{"compound": "Fe5Co (010) surface", "space_group": "Cmmm", "system": "t_film = 6.0 Å", "method": "PBEsol", "work function [eV]": 4.97}
{"compound": "NbSe2", "space_group": "P63/mmc", "system": "sheet, 4 layers", "method": "LDA", "work function [eV]": 5.84, "expt.": "NbSe2 (P63/mmc): work function 5.9 eV"}